Computed values

Mo₁₃TaAs in P4/nmm, #129 was studied in r2SCAN, where its formation energy equals -0.04 eV/atom. SnZnLi₂Se₄ in I-4, #82 was studied in r2SCAN+rVV10, where its bulk modulus equals 38 GPa. Within HSEsol, Sr₂GeSiP₄ in I-4, #82 is found to have a calculated band gap of 1.54 eV. Al₈O₇Cl₈ in Cmm2, #35 was studied in r2SCAN+rVV10, where its bulk modulus equals 51 GPa. Within r2SCAN, Si7C7H9 in C2/m is found to have a formation energy of -0.14 eV/atom. Within r2SCAN, Ti₄KGeO₂Te₂ in P4mm, #99 is found to have a net magnetic moment of 0.06 μB/atom. Within r2SCAN, copper monoiodide in P-3m1, #164 is found to have a bulk modulus of 17 GPa. In the lab, CuI (F-43m) shows a bulk modulus of 36.6 GPa (powder, high-pressure neutron diffraction). Within PBEsol, FeCsO₂ in P2₁3, #198 is found to have a bulk modulus of 64 GPa. CsKLi2Mn4As4 in P4mm was studied in r2SCAN, where its shear modulus equals 18 GPa and its Young's modulus equals 42 GPa. Within r2SCAN, the (110) face of Zn₃Be₁₂Cu₈Zr₂Sc₄ in C2/m, #12 is found to have a surface energy of 1.97 J/m2. Within r2SCAN+rVV10, BiPtSb in P2₁3, #198 is found to have a net magnetic moment of 0.00 μB/atom. MgHf2TiN4 in P4/mmm was studied in r2SCAN, where its net magnetic moment equals 0.00 μB/atom. Within r2SCAN, the (213) face of WV₂ in I4/mmm, #139 is found to have a work function of 4.09 eV. PaS2I in Cmcm was studied in r2SCAN+rVV10, where its bulk modulus equals 37 GPa. The (103) face of Ga₂IrNiLa in P4/nmm, #129 was studied in r2SCAN (remark: on (103), C next to Ir and La, H to Ir), where its barrier to splitting gaseous CH4 in r2SCAN equals 0.65 eV, its barrier to splitting adsorbed CH4 in r2SCAN equals 0.87 eV and its transition-state energy for splitting CH4 in r2SCAN equals 0.65 eV. Ga₁₅MnY₁₆O₄₈ in P-1, #2 was studied in r2SCANh, where its calculated band gap equals 2.41 eV. LiVSi2N4 in P63/mmc was studied in r2SCAN+rVV10, where its mean surface energy of the equilibrium shape equals 1.08 J/m², its share of the equilibrium shape on its main form of face equals 51 %, its flatness of the equilibrium shape equals 1.89, its elongation of the equilibrium shape equals 1, its sphericity of the equilibrium shape equals 0.79 and its formation energy of a 5 nm particle equals -1.034 eV per atom. Within r2SCAN, Ru2TaSn in I4/mmm is found to have a shear modulus of 107 GPa and a Young's modulus of 281 GPa. PdNi₁₅Mg₈O₂₄ in Cmm2, #35 was studied in r2SCAN+U, where its calculated band gap equals 1.70 eV. Within LDA, InNi₃Zr₃Sb₂ in Imm2, #44 is found to have a density of 8.24 g/cm³, an energy above competing phases of -11 meV/atom and a states at Fermi level of 0.32 per eV per atom. Within PBEsol, Ta₄Au₂N₃ in P6₃/mmc, #194 (rich: N) is found to have a surface energy of the lowest termination of the easiest face at the N-rich limit of 0.90 J/m² and a work function of the lowest termination of the easiest face at the N-rich limit of 4.88 eV. WNa₆N₄ in P4₂/nmc, #137 was studied in r2SCAN, where its density equals 3.95 g/cm³, its energy above competing phases equals 19 meV/atom and its cohesive energy equals 3.48 eV/atom. Within the study of adsorption in BEEF-vdW (on RPBE's structures), the (001) surface of Rb2Rh4SiAs3 in Amm2 is found to have a spread of the adsorption energy of CH3 over BEEF-vdW's ensemble of 0.17 eV. Within r2SCAN+rVV10, the (001) surface of BiNiSe in Pmn21 is found to have a surface energy of 0.77 J/m2. thallium cadmium trichloride in Pnma, #62 (ion: Cl, by: vacancy, directions: 3) was studied in r2SCAN+rVV10 (on a learned potential's structures, which DFT didn't relax again where its forces were small, with any size correction from that potential's own relaxations), where its migration barrier for Cl by vacancies in all three directions equals 0.32 eV. Within r2SCAN, the (001) surface of Li2Sc3Zr5N9 in P2/m is found to have a work function of 2.52 eV. Within r2SCAN, the (105) face of CdBa₂Li₂Te₂SeF₂ in Imm2, #44 (remark: may be polar) is found to have a surface energy of 0.41 J/m2. Within r2SCAN, Cu₃Mg₂Ge in P6₃/mmc, #194 is found to have a formation energy of -0.21 eV/atom. Within r2SCAN, TcTi₁₁Pb₁₂O₃₆ in P4mm, #99 is found to have a net magnetic moment of 0.00 μB/atom. Ni5Co3O16 in R-3m was studied in r2SCAN (remark: the magnetic order is undecided), where its net magnetic moment equals 0.12 μB/atom. The (001) face of zirconium silicon telluride in P4/nmm, #129 was studied in r2SCAN, where its work function equals 4.86 eV. Within HSE06, Sc₃Cs₃Te₂Se₄ in P-3m1, #164 is found to have a calculated least direct gap of 1.63 eV and a calculated band gap with spin-orbit coupling of 0.59 eV.